Simulation summary

We ran PET-OMAD-S+D3(BJ) (machine-learned potential) on Y2Sc3GaN6 in C2/m and found that its B0 is 192 GPa.
When orthorhombic CN3Nb2Ti2 in Pmmm (under uniaxial strain of +1% in the [010] direction, other dimensions fixed) is calculated with PET-OMAD-S (machine-learned potential), the energy difference ΔE with respect to the unstrained lattice is 1.819 meV atom⁻¹ and the uniaxial normal stress (compression negative) is 5.638 GPa.
We ran DFT (LDA) on tetragonal carbon dioxide (CO2) in P42/mnm (pressure: 4 GPa) (remark: doubtful: it includes the strain energy of another functional's geometry) and found that its enthalpy relative to the P41212 phase is 1035 meV atom⁻¹.
We ran PET-OMAD-S (machine-learned potential) on tetragonal HfSi3V4 in I4/mcm and found that its lowest optical phonon frequency at Γ (imaginary shown as negative) is 83.85 1/cm.
When tetragonal CNNb2 in P4/nmm (under uniaxial strain of -2.4% in the [001] direction) is calculated with DFT (r2SCAN), the theoretical Eg is 0.00 eV.
When rhombohedral CGaGeV in R3m is calculated with SevenNet-l3i5 (machine-learned potential) (remark: doubtful: it relaxed to a cell whose proportions differ from the given one's by over 8%), the atomic volume is 14.3 A^3/atom.
We ran DFT (PBE) on orthorhombic Al3AsSb2 in Imm2 ((001) plane strained biaxially by -2%) and found that its longest center-to-vertex distance in the Sb coordination polyhedron is 2.674 angstrom and its lattice strain Δd/d0 of the (001) planes is 1.869 %.
When monoclinic SiSn in Cm (under uniaxial strain of -0.75% in the [010] direction) is calculated with PBE+SOC, the theoretical Eg is 0.00 eV.
We ran DFT (PBE) on trigonal AlCoCu in P3m1 and found that its total magnetic moment per atom is 0.39 μB/atom.
We ran PBEsol0 on Li2TaNbO6 in R-3 (+1.2% biaxial strain in the (0001) plane) and found that its theoretical Eg is 4.96 eV.
When LiPb2O6I in Fm-3m (+3% biaxial strain in the (111) plane, other dimensions held) is calculated with AM05 (remark: doubtful), the directionally averaged hole effective mass (harmonic mean) is 1.803 m0.
When MoGeSi in I4mm (+1% biaxial strain in the (001) plane) is calculated with RPBE (remark: doubtful), the electronic density of states near the Fermi level (within about 0.2 eV) is 0.124 states/eV per atom.
When monoclinic Fe2Mn in C2/m (under uniaxial strain of +2.4% in the [001] direction) is calculated with DFT (PBE), the electronic density of states near the Fermi level (within about 0.4 eV) is 1.110 states/eV per atom and the largest on-site spin moment is 1.666 μ_B.
We ran PBE+D3 on monoclinic C5GeSi6 in Cm (under +1.5% shear between [100] and [010]) and found that its theoretical Eg is 0.00 eV.
When tetragonal Fe2SSe in P4mm is calculated with DFT (LDA) (remark: doubtful), the electronic density of states near the Fermi level (within about 0.2 eV) is 0.615 states/eV per atom, the avg. Fermi velocity vF is 2.875 10⁵ m/s, the shear modulus (VRH average) is 26.30 GPa, the VRH Young's modulus is 66.97 GPa, the C11 is 147.5 GPa and the C12 is 79.51 GPa.
When tetragonal CaO6Sn2Sr in P4/mmm is calculated with DFT (PBEsol), the theoretical Eg is 1.54 eV.
We ran PBE+U on hexagonal Cs2F9Mn2Rb in P63/mmc and found that its largest on-site spin moment is 3.960 μ_B.
When hexagonal AlC6HfTa8 in P-6m2 is calculated with DFT (PBEsol), the mass density is 13.79 g cm⁻³, the mean distance to the closest neighbouring atom is 2.283 angstrom, the a-axis length is 3.112 angstrom, the cell length c is 24.77 angstrom and the avg. NN distance at the Hf site (12 neighbors) is 3.116 angstrom.
We ran DFT (PBEsol) on InSbO2 in R-3m (on the lattice of InNbO2) and found that its mean distance to the closest neighbouring atom is 2.409 angstrom and its avg. NN distance at the Sb site (6 neighbors) is 2.282 angstrom.
We ran DFT (PBEsol) on In3Li5O4 in Pm and found that its formation energy from the elements is -1.26 eV/atom.
We ran GLLB-SC on tetragonal lead scandium tantalate (Pb2ScTaO6) in P4/mmm (pressure: 8 GPa) (remark: doubtful) and found that its electron effective mass is 0.57 m0.
We ran SevenNet-0 (machine-learned potential) on Y2HfGeO7 in Cm (+0.8% uniaxial strain along [010]) and found that its energy difference ΔE with respect to the unstrained lattice is 0.180 meV atom⁻¹ and its uniaxial normal stress (compression negative) is 0.469 GPa.
When trigonal BInSb2 in P3m1 (pressure: 6 GPa) is calculated with WC, the electronic density of states near the Fermi level (within about 0.2 eV) is 0.449 states/eV per atom and the avg. Fermi velocity vF is 7.736 10⁵ m/s.
When Hf3VO8 in P-4m2 is calculated with DFT (PBE), the mass density is 9.031 g cm⁻³, the mean distance to the closest neighbouring atom is 2.028 angstrom, the a-axis length is 3.546 angstrom, the cell length c is 10.44 angstrom and the avg. NN distance at the V site (4 neighbors) is 1.984 angstrom.
We ran HSE06@PBE on trigonal MoS3SeW in P3m1 (under uniaxial strain of -3.6% in the [0001] direction) and found that its theoretical Eg^dir is 1.921 eV.
When monoclinic PtS4Ti in P2/m is calculated with MACE-MPA-0+D3(BJ) (machine-learned potential), the atomic volume is 18.8 A^3/atom.
When In2Ga3P5 in R3m is calculated with DFT (PBEsol), the formation energy from the elements is -0.29 eV/atom.
We ran PET-MAD-S 1.6 (machine-learned potential) on rhombohedral ClHg2P in R3m (remark: doubtful: it includes the strain energy of another functional's geometry) and found that its formation energy from the elements is -0.20 eV/atom.
When monoclinic GePd2Pt2Si3 in Pm is calculated with LAK (remark: doubtful: it includes the strain energy of another functional's geometry), the formation energy from the elements is -0.42 eV/atom.
We ran PET-OMat-S (machine-learned potential) on monoclinic CuNiRu2 in Cm and found that its B0 is 223 GPa.
We ran rigid-ion Morse (force field) on orthorhombic GeO8SiSn2 in Immm (remark: without LO-TO splitting) and found that its highest phonon wavenumber at q = 0 (without LO–TO splitting) is 940 1/cm.
As measured, As2In5P3 (alloy, F-43m) has a band gap of 0.93 eV (film, 4 K, photoluminescence). We ran r²SCAN+D3(BJ) on rhombohedral As2In5P3 in R3m and found that its theoretical Eg is 0.58 eV.